r2SCAN+rVV10 gives rhombohedral Co₃RuSi₄ (#146) (-1% (0001) biaxial strain) a density of states within about 0.2 eV of the Fermi level of 0.361 states/eV per atom, a spin polarisation near the Fermi level of -53.06 % and a largest spin moment on one atom of 0.455 μB.

rev-vdW-DF2 predicts that a sheet of VSe2 has a density of states within about 0.2 eV of the Fermi level of 0.689 states/eV per atom, a spin polarisation near the Fermi level of -13.72 % and a largest spin moment on one atom of 0.337 μB.

r²SCAN gives orthorhombic AuCu₅Sn₂ (#38) (+1% (010) biaxial strain) a density of states within about 0.2 eV of the Fermi level of 0.248 states/eV per atom, an energy relative to the unstrained cell of 1.515 meV/atom and a mean in-plane stress, positive in tension of 1.673 GPa.

GGA-PBEsol predicts that cubic Nb₃Ta (#225) (in the unit cell of TaW₃) has a density of states within about 0.2 eV of the Fermi level of 1.270 states/eV per atom and a mean Fermi velocity of 5.808 10⁵ m/s.

r²SCAN gives rhombohedral KS₂Sn (#166) a density of states within about 0.2 eV of the Fermi level of 0.756 states/eV per atom and a mean Fermi velocity of 2.457 10⁵ m/s.

LDA gives rhombohedral CoNi₃Si₄ (#146) a density of states within about 0.2 eV of the Fermi level of 0.318 states/eV per atom.

GGA-PBEsol predicts that orthorhombic OTaTe (#31) has a density of states within about 0.2 eV of the Fermi level of 0.602 states/eV per atom.

r2SCAN+rVV10 predicts that B2 AgMg (under 12 GPa pressure) has a density of states within about 0.2 eV of the Fermi level of 0.245 states/eV per atom, a mean Fermi velocity of 13.61 10⁵ m/s, a Drude plasma energy (mean over directions) of 9.041 eV and a resistivity times mean free path, ρλ (mean over directions) of 8.608 10⁻¹⁶ Ω m².

GGA-PBE gives tetragonal CoNiSi₂ (#123) (in the unit cell of CoPtSi₂) a density of states within about 0.2 eV of the Fermi level of 0.642 states/eV per atom, a mean Fermi velocity of 3.731 10⁵ m/s, a spin polarisation near the Fermi level of -38.18 % and a largest spin moment on one atom of 0.487 μB.

LDA predicts that trigonal AlAsInSb (#156) (remark: doubtful) has a density of states within about 0.2 eV of the Fermi level of 0.043 states/eV per atom.

vdW-DF2 predicts that PtNiSi (F-43m) has a density of states within about 0.2 eV of the Fermi level of 0.512 states/eV per atom and a mean Fermi velocity of 5.722 10⁵ m/s.

LDA gives orthorhombic HfSi₄Ti₃ (#47) a density of states within about 0.2 eV of the Fermi level of 0.569 states/eV per atom.

LDA gives monoclinic Si₆TaW₂ (#12) a density of states within about 0.2 eV of the Fermi level of 0.250 states/eV per atom.

GGA-PBEsol predicts that orthorhombic GaNi₂Sb (#31) ((001)-plane biaxial strain: +3.6%, cell clamped out of plane) has a density of states within about 0.2 eV of the Fermi level of 0.356 states/eV per atom, an energy relative to the unstrained cell of 33.54 meV/atom and a mean in-plane stress, positive in tension of 9.477 GPa.

GGA-PBE gives an ultrathin sheet of ferrous chromate (FeCrO₄) a density of states within about 0.2 eV of the Fermi level of 1.025 states/eV per atom, a spin polarisation near the Fermi level of -21.08 % and a largest spin moment on one atom of 1.862 μB.

LDA predicts that monoclinic C₅NbTa₂W₂ (#12) has a density of states within about 0.2 eV of the Fermi level of 0.411 states/eV per atom.

LDA predicts that cubic Au₂TlY (#225) (under 1.5 GPa pressure) has a density of states within about 0.2 eV of the Fermi level of 0.443 states/eV per atom and a mean Fermi velocity of 8.548 10⁵ m/s.

GGA-PBE predicts that Ti2TaNi2PdGe3 (Amm2) (-0.75% biaxial strain in the (001) plane) (remark: doubtful: the average over energy may be far from the value at the Fermi level itself, and can even change the other way) has a density of states within about 0.2 eV of the Fermi level of 0.525 states/eV per atom.

Experimentally, Pt (Fm-3m) has a shear modulus of 61 GPa (fcc), a Young's modulus of 171 GPa (298 K, commercially pure), a C11 of 358 GPa (extrapolated to 0 K) and a C12 of 251 GPa (cubic, single crystal, 298 K). r²SCAN gives platinum (Pt) a density of states within about 0.2 eV of the Fermi level of 1.774 states/eV per atom, a mean Fermi velocity of 4.186 10⁵ m/s, a shear modulus (Hill average) of 55.33 GPa, a Young's modulus (Hill average) of 155.2 GPa, an elastic constant C11 of 320.9 GPa and an elastic constant C12 of 237.0 GPa.

r²SCAN gives tetragonal Be₃CoMnZn₃ (#115) (shear strain of +4.5% between the [110] and [001] directions) a density of states within about 0.2 eV of the Fermi level of 0.402 states/eV per atom, a spin polarisation near the Fermi level of -18.90 % and a largest spin moment on one atom of 2.999 μB.

In experiments on CrN (Fm-3m), the ordered moment is 2.4 μB (for Cr, in the orthorhombic phase below the Néel point, by neutron diffraction). GGA-PBE gives rock-salt chromium(III) nitride (remark: not the ground state) a density of states within about 0.2 eV of the Fermi level of 1.179 states/eV per atom, a mean Fermi velocity of 2.149 10⁵ m/s, a spin polarisation near the Fermi level of 71.88 % and a largest spin moment on one atom of 2.122 μB.

RPBE predicts that monoclinic Hf₃N₅Ti₂ (#12) has a density of states within about 0.2 eV of the Fermi level of 0.396 states/eV per atom.

LAK predicts that V2SeS (C2/m) has a density of states within about 0.2 eV of the Fermi level of 0.883 states/eV per atom.

PBEsol+SOC gives trigonal AuCuSn₂ (#164) (uniaxial strain ε = +3.6% along [0001]) a density of states within about 0.2 eV of the Fermi level of 0.331 states/eV per atom and a mean Fermi velocity of 11.01 10⁵ m/s.